Simulation summary

According to r2SCAN, zinc sulphide (ZnS) (P6₃mc) (uniaxially strained by +0.75% along [11̄00]) has an atomic volume of 19.6 Å^3/atom. In the lab, unstrained ZnS (16-layer polytype, P63mc) shows a volume of 19.78 Å³/atom (diffraction).